Computed values

ZnBaPF (P4/nmm, No. 129), (100) face, film thickness 6.3 Å; vdW-DF2; surface formation energy 0.8 J/m²
alpha-SnSe (Pnma, No. 62); rVV10; atomic volume 29 Å³/atom; vs experiment: SnSe (Fm-3m): volume 27.27 Å³/atom (diffraction)
BN (P6̄m2, No. 187), free-standing 2D crystal, 2 layers thick; PBE (remark: doubtful); effective mass of electrons 0.86 m_0
Fe2Ni3Zn (P4/mmm), Pt substituting for Ni (site 2 of 4), 16.7% Pt; PBEsol; unit-cell parameter a 2.583 Å; length of lattice vector c 20.73 Å; mean dopant-site bond length (CN = 12) 2.638 Å; volume change per atom 4.744 %
Cd₂In₂O₅ (cadmium indium oxide) (P3̄m1, No. 164), free-standing 2D crystal, 1L; HSE06@PBE; CBM depth below vacuum 7.0 eV
Sn5Si7 (P3m1), neutral Si vacancy (site 2 of 7), 36-atom cell; PBE (remark: doubtful); total magnetic moment per cell 0.216 Bohr magnetons; largest local magnetic moment (spin contribution) 0.012 Bohr magnetons
CdZnSeTe (R3m), (11-20) surface, 8.8 Å film; WC; CBM depth below vacuum 3.8 eV
CoNiSi₄ (cobalt nickel silicide) (P4/mmm, No. 123), neutral silicon antisite on the cobalt site (Si_Co), 24-atom host supercell, chemical potentials taken from the elemental phases; PET-OMat-S (machine-learned potential); formation energy E_f 3.8 eV